HSE03 predicts that a sheet of OTl₂ (space group R3̄m, #166) (1 layer) has an ionization potential (IP) of 5.09 eV. PBE+D3(BJ) gives InGa2AlS6 (space group Cm) a theoretical band gap of 1.02 eV. DFT-LDA predicts that the (11-20) surface of AlIr (space group R-3m) (4.2 Å film) has an average distance from each atom to its closest neighbor of 2.564 Å, an extent of the slab's atomic coordinates along the surface normal of 2.914 Å and a shortest interatomic distance d_min of 2.537 Å. PET-OMAD-S+D3(BJ) (machine-learned potential) predicts that a sheet of W4Te3Se5 has a formation energy from the elements of -0.18 eV/atom. r²SCAN+SOC gives Mg_{Ca} in Ca₃NbO₄ (space group Pm3̄m, #221) (1 in 12) (remark: doubtful: it includes the strain energy of another functional's geometry) a substitutional energy of 0.93 eV. WC predicts that the Pb₂SSe(112̄0) surface (space group R3̄m, #166) (6.4 Å film) (remark: doubtful: it includes the strain energy of another functional's geometry) has a surface energy γ of 0.68 J m-2. DFT (PBEsol) gives the GeSiW₂(112̄0) surface (space group P6̄m2, #187) (9.4 Å film) an electronic DOS in a window of about ±0.2 eV centered on the Fermi energy of 0.549 states/eV per atom. r2SCAN meta-GGA predicts that Nb_{Al} (q = 0) (next to 8 Al and 4 Ti) in Al₉Nb₃Ti₄ (space group P4/mmm, #123) (32-atom cell, from the pure elements) has an E_f of -0.78 eV. MS2 gives Ti5Ga3 (space group P63/mcm) an electronic DOS in a window of about ±0.4 eV centered on the Fermi energy of 0.893 states/eV per atom. PBE+D3(BJ) gives a sheet of Ga2TeSe (space group P63mc) (3 layers) (remark: doubtful) an electron affinity χ of 3.86 eV. WC predicts that HfIr3Rh3As4 (space group Amm2) has a theoretical band gap of 0.00 eV. PET-OMAD-S (machine-learned potential) gives AlGa₂In₃N₆ (space group Cm, #8) a formation energy from the elements of -0.37 eV/atom. optB88-vdW predicts that the FeRu(001) surface (space group Fd3̄m, #227) (5.5 Å film) (remark: not the ground state) has a work function Φ of 4.56 eV. PW91 predicts that the (100) surface of InGaPAs (space group Pmn21) (8.3 Å film) has an electron affinity χ of 3.98 eV. rev-vdW-DF2 gives a sheet of WS2 (space group P63/mmc) (2 layers) an electron affinity χ of 4.11 eV. Measurements on WS2 (R3m) find an electron affinity of 3.62 eV (film, 1 layer, inverse photoemission with UPS). HSE06@PBE predicts that the TeZn(110) surface (10.9 Å film) has a theoretical band gap of 2.40 eV. In experiments on bulk TeZn (zincblende, F-43m), the band gap is 2.3 eV. r2SCAN meta-GGA predicts that Si_{In} in HgIn (space group R3̄m, #166) (under +2.4% of biaxial strain in the (0001) plane, 4% Si) has an electronic DOS in a window of about ±0.4 eV centered on the Fermi energy of 0.393 states/eV per atom. PET-OMat-S (machine-learned potential) gives the Cu3Au-type Pt₃Ti(111) surface (11.3 Å film) a surface energy γ of 1.61 J m-2. DFT (PBE) gives Se substituting for S in ZrSiS (space group P4/nmm) (1 in 8) (remark: doubtful: it includes the strain energy of another functional's geometry) a substitutional energy of 0.53 eV. DFT (PBEsol) gives Vac_{Sc} (q = 0) in PRuSc (space group P6̄2m, #189) (27-atom cell, from the pure elements) an E_f of 3.92 eV. SevenNet-l3i5 (machine-learned potential) gives CdO₄Zn₃ (space group P4̄3m, #215) a formation energy from the elements of -1.30 eV/atom. PET-MAD-S 1.6+D3(BJ) (machine-learned potential) predicts that a sheet of PtS₂ (space group P3̄m1, #164) (2 layers) has an energy of cleavage of 0.50 J m-2. DFT (PBE) predicts that the 4H-Ge(0001) surface (space group P6₃/mmc, #194) (6.7 Å film, hydrogen-capped) has an E_surf with the bulk solid and H₂ molecules as reference states of 0.270 J m-2. r2SCAN meta-GGA predicts that Vac_{Zr} (q = 0) in cubic Laves phase Zn₂Zr (24-atom cell) has an average outward breathing displacement of the defect's nearest neighbours of -0.021 Å and a largest host-atom relaxation distance of 0.227 Å. DFT (PBE) gives CGeSiSn (space group Pmm2, #25) a crystallographic density D_x of 5.188 g/cm³, an average distance from each atom to its closest neighbor of 2.128 Å, a mean Ge–neighbor distance (4 nearest neighbors) of 2.607 Å and a mean C–neighbor distance (4 nearest neighbors) of 2.092 Å. DFT (PBEsol) predicts that CoNi₂PtSi₄ (space group P2₁/m, #11) has an electronic DOS in a window of about ±0.4 eV centered on the Fermi energy of 0.290 states/eV per atom. DFT (PBE) predicts that the SeV(101̄0) surface (space group P6₃/mmc, #194) (15.8 Å film) has a work function Φ of 4.52 eV. r2SCAN meta-GGA predicts that Au_{Mg} (site 2 of 2) in GeMgO₅Ti (space group Amm2, #38) (1 in 6) has a M_tot per cell of 1 Bohr magnetons and a max. atomic spin moment m_s of 0.433 Bohr magnetons. DFT (PBEsol) predicts that the (100) surface of Li4NiPdAs4 (space group C2/m) (18.9 Å film) has a work function Φ of 3.37 eV. PET-OMat-S (machine-learned potential) gives GeMn₂Ru (space group Ama2, #40) a formation energy from the elements of -0.14 eV/atom. DFT (PBE) predicts that the (100) surface of tetragonal LaOCl (space group P4/nmm) (4.1 Å film) has an electron affinity χ of 2.29 eV. r2SCAN meta-GGA predicts that the CsLiS(112̄0) surface (space group P6₃/mmc, #194) (4.3 Å film) has a surface energy γ of 0.30 J m-2.